{"formula": "AuHfPt2", "sg": "I4/mmm, no. 139", "xc": "r²SCAN+D3(BJ)-ATM", "formation energy per atom [eV/atom]": -0.92}
{"formula": "GeMgP2", "sg": "P-4m2, no. 115", "case": "-1% uniaxial strain along [100]", "xc": "DFT-PBEsol", "remark": "without LO-TO splitting", "highest-frequency Γ mode without LO–TO splitting [cm⁻¹]": 389}
{"formula": "BaMg7O8", "sg": "P-6m2, no. 187", "xc": "AK13", "electron effective mass [m_0]": 0.39}
{"formula": "HfZrO4", "sg": "I41/a", "xc": "DFT-HSE06", "calculated band gap [eV]": 5.96}
{"formula": "Pt2SSe2Te", "sg": "P3m1, no. 156", "xc": "rVV10", "DOS within ~0.2 eV of EF [states/eV per atom]": 0.241, "G_Hill [GPa]": 22.03, "VRH Young's modulus [GPa]": 57.26, "elastic tensor component C11 [GPa]": 127.9, "elastic tensor component C12 [GPa]": 50.52, "elastic tensor component C13 [GPa]": 26.98}
{"formula": "KSbS2", "sg": "C2/c", "lab value": "thermal conductivity = 1.58 W/(m K) (300 K)", "xc": "DFT-PBEsol", "lowest zone-center optical phonon frequency (negative if imaginary) [cm⁻¹]": 53.87, "isotropic average of the lattice thermal conductivity tensor at 300 K [W m⁻¹ K⁻¹]": 1.250, "isotropic average of the lattice thermal conductivity tensor at 300 K in the absence of isotopic disorder [W m⁻¹ K⁻¹]": 1.254}
{"formula": "beta-CSi", "case": "+1% biaxial strain in the (111) plane, other dimensions held", "xc": "WC", "ΔE vs. the undeformed cell [meV per atom]": 3.711, "direction-averaged in-plane stress σip (positive for tension) [GPa]": 5.797}
{"formula": "AlAs2Ga3P2", "sg": "Pmm2, no. 25", "case": "at 0.5 GPa", "xc": "AK13", "calculated band gap [eV]": 2.19}
{"formula": "BaGe2SiZn", "sg": "I4mm, no. 107", "xc": "PET-OMat-S (machine-learned potential)", "formation energy per atom [eV/atom]": -0.29}
{"formula": "Co4Lu3Y", "sg": "Cm, no. 8", "xc": "DFT-r2SCAN", "calculated density [g/cm3]": 9.370, "average nearest-neighbor distance [Å]": 2.502, "unit cell dimension a [Å]": 8.028, "unit-cell edge length b [Å]": 7.589, "unit-cell edge length c [Å]": 5.333, "β (conventional cell) [°]": 112.1}
{"formula": "Al2PSb", "sg": "R3m", "case": "at 4 GPa", "xc": "DFT-PBEsol", "volume change [%]": -5.267}
{"formula": "CoTa2", "sg": "I4/mcm, no. 140", "case": "-1% biaxial strain in the (110) plane", "xc": "r²SCAN+SOC", "remark": "doubtful: the average over energy may be far from the value at the Fermi level itself, and can even change the other way", "DOS within ~0.2 eV of EF [states/eV per atom]": 0.811}